Calculated properties

tetragonal K3O4F (I4/mmm) by SevenNet-l3i5 (machine-learned potential) → bulk modulus 20 GPa
cubic TiCu2 (Fd-3m) by r2SCAN meta-GGA → N(E) within ~0.2 eV of EF 0.702 states/eV per atom, spin polarisation near the Fermi level 9.41 %, orientationally averaged unscreened plasma frequency 4.073 eV, orientationally averaged ρλ figure of merit 11.30 10⁻¹⁶ Ω m², relative energy vs. the P6/mmm polymorph 26.01 meV/atom
monoclinic B4N3P (Cm) by GGA-PBEsol → volume 7.2 A^3/atom
FeNiP (P-62m) by r²SCAN+rVV10 → volume 11.0 A^3/atom
monoclinic ordered Cs0.5KRb0.5AuP (Pm), +1% biaxial strain in the (001) plane by r2SCAN meta-GGA → volume 31.2 A^3/atom
GeTiO4 (Cc), on the lattice of GeSiO4 by GGA-PBEsol (remark: without LO-TO splitting) → highest optical phonon frequency at Γ 1001 cm-1
tetragonal ordered NdP0.5Sb0.5 (P4/mmm) by MACE-MPA-0 (machine-learned potential) (remark: not the ground state) → volume 29.3 A^3/atom
monoclinic Ba6Sn2PbGe3 (C2) by vdW-DF2 (remark: doubtful: it includes the strain energy of another functional's geometry) → E_mix (ref. Ba2SnGe and Ba2PbGe, both Amm2) -0.055 meV/atom
tetragonal Pt4Pd3Si (I4/mmm), +1.12% shear strain between [110] and [001] by HSEsol → N(E) within ~0.2 eV of EF 0.709 states/eV per atom, elastic strain energy 0.452 meV/atom, shear component of the stress tensor 0.891 GPa
monoclinic BaPAs (P2_1/m) by HSEsol (remark: doubtful: it relaxed to a cell whose proportions differ from the given one's by over 8%) → theoretical electronic band gap 0.00 eV
orthorhombic MgHg2Te3 (Cmc2_1) by HSE06 hybrid DFT → average electron effective mass 0.09 m0
rhombohedral Hf3Al2B4 (R32) by OFR2 → N(E) within ~0.4 eV of EF 0.135 states/eV per atom
ZrAuAl (F-43m), +2% biaxial strain in the (001) plane by HSE06 hybrid DFT → theoretical electronic band gap 0.70 eV
trigonal SrPb2Te3 (P-3m1) by GGA-PBEsol (remark: doubtful) → ⟨ε∞⟩ 13.88, polarization-averaged long-wavelength refractive index 3.726
orthorhombic Hf2WN3 (Immm) by GGA-PBEsol → volume 10.9 A^3/atom
trigonal RbAu3Se2 (P-3m1) by HSE06 hybrid DFT (remark: doubtful: two programs disagree under PBEsol) → c 5.654 Å; vs experimental value: c = 5.224 Å (single crystal, single-crystal diffraction)